crystal	space group	theory	result	experiment
GdSmCo17	R3m, #160	PBE+U	E_f -0.08 eV per atom	-
BaPSe3	P21/c, #14	PBE	unit-cell edge length a 7.136 Å; b-axis length 8.136 Å; unit-cell parameter c 12.48 Å; density 4.469 g/cm^3; mean NN distance 2.436 Å; angle between the a and c axes of the conventional cell 123.8 degrees	a = 7.046 Å (single crystal, single-crystal X-ray diffraction, on the paper's own axes)